[MACE-MPA-0 (machine-learned potential)] MgCu₂Zn₂O₅ (#160): enthalpy of formation = -1.38 eV per atom
[PET-OMat-S (machine-learned potential)] Na₃Pb₂ (#12), shear strain of +3% between the [001] and [010] directions: E_strained − E_unstrained = 0.648 meV/atom, shear stress τ = 0.235 GPa
[DFT (LDA)] SrCaZr2O6 (Imm2): volume per atom = 12.9 A^3/atom
[LAK] Ga₂AsSb (#115), P = 3 GPa: DOS near EF (about ±0.2 eV) = 0.347 states/eV per atom
[DFT (LDA)] Sr₂TiNbO₆ (#123) (remark: doubtful: it includes the strain energy of another functional's geometry): enthalpy of formation = -3.42 eV per atom
[DFT (PBE)] LuFe₂GeC (#63): enthalpy of formation = -0.42 eV per atom
[DFT (PBE)] SnSi₄Ge₅ (#44), shear strain of +3% between the [001] and [100] directions: E_strained − E_unstrained = 3.916 meV/atom, shear stress τ = 1.794 GPa
[DFT (PBE)] LaZn₂SnAs (#129): ρ = 6.792 g/cm^3, average nearest-neighbor distance ⟨dNN⟩ = 2.762 angstrom, unit-cell parameter a = 4.791 angstrom, cell length c = 9.871 angstrom, ⟨dNN⟩ (Sn site, 5-fold coordination) = 2.727 angstrom
[rev-vdW-DF2] WTe₂ (#160): ρ = 9.464 g/cm^3, average nearest-neighbor distance ⟨dNN⟩ = 2.737 angstrom, unit-cell parameter a = 3.541 angstrom, cell length c = 21.29 angstrom, ⟨dNN⟩ (Te site, 3-fold coordination) = 2.737 angstrom [experiment: WTe2 (Pmn21): density 9.43 g/cm³]
[DFT (r2SCAN)] Ga₂AlAs₂Sb (#156), uniaxially strained by +0.5% along [112̄0]: volume per atom = 24.9 A^3/atom
[DFT (PBEsol)] kyawthuite (BiSbO₄), (001) in-plane biaxial strain of +2% (remark: without LO-TO splitting): top zone-centre optical mode = 725 cm-1 [experiment: unstrained BiSbO4 (C2/c): highest zone-centre phonon 783 cm⁻¹ (powder, Raman)]
[DFT (PBEsol)] MgZnSc₄Se₈ (#216), (001) in-plane biaxial strain of -3%, no out-of-plane cell relaxation (remark: doubtful: the gap is so narrow that the bands may be inverted): conduction-band effective mass = 0.25 m₀